First-principles data

Ba4InSbO8 (space group Cmmm) by GW (G0W0 from HSE06) -> calculated band gap 5.03 eV
Na3BS3 (space group C2/c) by HSE06 -> calculated least direct gap 3.72 eV
monoclinic As2Se3 (space group P21/c) by r2SCAN+rVV10 -> formation energy -0.14 eV per atom [expt.: formation enthalpy -85.9 kJ/mol (at 298 K, by fluorine combustion calorimetry)]
BaLa2PtO5 (space group P4/mbm) by r2SCAN -> formation energy -2.90 eV per atom
η-Mn3N2, (110) facet by r2SCAN -> work function 3.54 eV
Mg3IrO6 (space group R3) by r2SCAN -> formation energy -2.07 eV per atom
NaGdTi2O6 (space group Pmn21) by r2SCAN+U (remark: the magnetic order is undecided) -> net magnetic moment 0.70 μB per atom
NaZn2InTe4 (space group I-42m) by HSE06 -> bulk modulus in HSE06 36 GPa, shear modulus in HSE06 13 GPa, Young's modulus in HSE06 34 GPa
Ba4GaSbO8 (space group Cmmm), (010) surface by r2SCAN -> ionization potential 3.27 eV
Mn24Al5 (space group I-43m) by r2SCAN -> largest atomic moment 3.40 μB, magnetisation 0.00 T, size of the spin polarisation at Fermi level 0.00 %
K2PtAs2 (space group Cmcm) by r2SCAN -> formation energy -0.63 eV per atom
MgMnTi2O6 (space group R-3) by r2SCAN+U -> density 4.25 g/cm³, energy above competing phases 2 meV/atom